First-principles data

ordered Sn$_{0.5}$Si$_{1.5}$GeC (Pm, no. 6), neutral antisite tin on the silicon sublattice (site 5 of 6), 32 atoms per supercell, pure elements as reference by HSE06 (remark: doubtful: it includes the strain energy of another functional's geometry) -> E$_f$ 1.1 eV
Ni$_{12}$AlAgCu$_2$ (P-1, no. 2) by r²SCAN -> Al–neighbour distance averaged over the 12 closest atoms 2.503 Å
MgAu$_5$Al (P4/mmm, no. 123), silver substituting for gold (12-fold site), 1-in-20 replacement by PET-MAD-S 1.6 (machine-learned potential) -> substitution energy E$_{sub}$ 0.2 eV
In$_7$NP$_6$ (Cm, no. 8), antimony substituting for phosphorus (site 3 of 3), 1-in-12 replacement by r2SCAN+rVV10 -> computed energy gap between occupied and unoccupied states 0.000 eV
La$_2$YSn (P4/mmm, no. 123) by LDA -> average DOS within approximately ±0.4 eV of the Fermi level 1.273 states/eV per atom
potassium difluorodioxoiodate (Pca2$_1$, no. 29) by r2SCAN+D4 -> volume 17 Å³/atom [lab value: volume = 17.53 Å³/atom (diffraction)]
ScZr$_2$Ni$_2$(100) (P4/mbm, no. 127), 3.6 Å slab by MS0 -> average DOS within approximately ±0.2 eV of the Fermi level 1.121 states/eV per atom
Y2IrNiAl (Imm2), neutral Ni vacancy, 30-atom cell by HSE06 -> average DOS within approximately ±0.4 eV of the Fermi level 0.551 states/eV per atom